Ni6Ru3WMo2 (No. 12)
functional: vdW-DF2
calculated energy gap: 0.0 eV

Al5N3P2 (No. 166)
functional: optPBE-vdW
calculated energy gap: 0.0 eV

Cu2Ga2Se3S (C2)
functional: B3LYP
calculated energy gap: 1.8 eV
lab value: CuGaS0.5Se1.5 (alloy, I-42d): band gap = 1.87 eV (experimental value quoted from Samanta)

Ag2CaGeSi (No. 107)
functional: OFR2
calculated energy gap: 0.0 eV

B3P2N (No. 156)
functional: evGW@r2SCAN
calculated energy gap: 1.5 eV

kesterite-type SnZnCu2S4
functional: vdW-DF3-opt1
remark: doubtful: the gap is so narrow that the bands may be crossed or inverted
calculated energy gap: 0.0 eV

TaIrRhZn (Imm2)
functional: r2SCAN
calculated energy gap: 0.0 eV

dehydroxylated pyrophyllite (Al2Si4O11) (No. 2), ε_biax = +2.25% in the (001) plane
functional: HSE06+D3(BJ)
calculated energy gap: 6.0 eV

GaGdO3 (No. 161)
functional: HSE06
calculated energy gap: 5.6 eV

ZrCdAg2O4 (No. 82)
functional: HSE06
calculated energy gap: 1.8 eV

Mg3Cd2S3Se2 (No. 160)
functional: HSE06
calculated energy gap: 2.5 eV

Bi2TmO4Br (No. 123)
functional: r2SCAN
calculated energy gap: 0.0 eV

ZnMgS2 (No. 122), external pressure of 2 GPa
functional: DD-r2SCANH
calculated energy gap: 4.9 eV

ZrCaSb2 (No. 160)
functional: PBEsol
calculated energy gap: 0.0 eV

NbRh (P2/m), at 12 GPa
functional: optPBE-vdW
calculated energy gap: 0.0 eV
lab value: NbRh (L1_0, P4/mmm) at ambient pressure: band gap = 0 eV (a metal, no gap)

CdBeSi2As4 (No. 82), -2.25% [001] uniaxial strain
functional: r2SCAN
calculated energy gap: 1.5 eV

MgZnO2 (P4/mmm), +3% uniaxial strain along [110], other dimensions held
functional: PBEsol
calculated energy gap: 1.3 eV
lab value: Mg0.5Zn0.5O (alloy): band gap = 4.5 eV (film)

LiVO2 (P63/mmc), on the lattice of LiNbO2
functional: WC
calculated energy gap: 0.3 eV

KBrF2 (No. 12)
functional: HSE06
calculated energy gap: 4.4 eV

Zr3Co4Ge4 (Immm), -2.4% biaxial strain in the (001) plane
functional: SCAN+rVV10
calculated energy gap: 0.0 eV

LaTiSi (P4/nmm)
functional: LAK
calculated energy gap: 0.0 eV

CTiV (No. 164), (4,4) superlattice
functional: LDA
calculated energy gap: 0.0 eV

β-SrGeP2O8
functional: CAM-B3LYP
calculated energy gap: 9.8 eV

C (No. 227), uniaxial strain ∥ [111]: +2.4%, transverse dimensions constant
functional: r2SCAN
calculated energy gap: 4.2 eV
lab value: unstrained C (diamond, Fd-3m): band gap = 5.33 eV (298 K)